DFT results

Formula, Symmetry, Theory, Compression modulus [GPa], measured
praseodymium rhodium phosphide PrRh5P2, "Immm, no. 71", r2SCAN, 195, -
Sc-Ni-Sn compound ScNiSn, "P-62m, no. 189", r2SCAN, 115, -
TmNi6Ge6, Immm, r2SCAN, 154, -
Ti4CN3, "I4/mmm, no. 139", r2SCAN, 287, -
sodium indium sulfide NaInS2, "I-42d, no. 122", r2SCAN+rVV10, 29, -
Fe-Co-Al compound FeCo3Al2, "P4/mmm, no. 123", r2SCAN+rVV10, 194, -
Sr5Ge2Bi, "I4/mcm, no. 140", PBEsol, 33, -
SrMnSbF, "P4/nmm, no. 129", r2SCAN, 50, -
La3NiPd, C2/m, r2SCAN+rVV10, 42, -
Sr-Pd-Au compound Sr3Pd2Au9, "Immm, no. 71", r2SCAN, 86, -
UB12 (uranium dodecaboride), "Fm-3m, no. 225", r2SCAN, 234, bulk modulus = 249 GPa
potassium dysprosium chloride K2DyCl5, "Pnma, no. 62", r2SCAN+rVV10, 26, -
CdAl4As4Se, "Imm2, no. 44", r2SCAN, 70, -
ilmenite nickel(II) titanate, -, r2SCAN+U, 201, -
GaGeO2, "R-3m, no. 166", r2SCAN, 151, -
MgFeGeO4, "Pnma, no. 62", r2SCAN+U, 128, -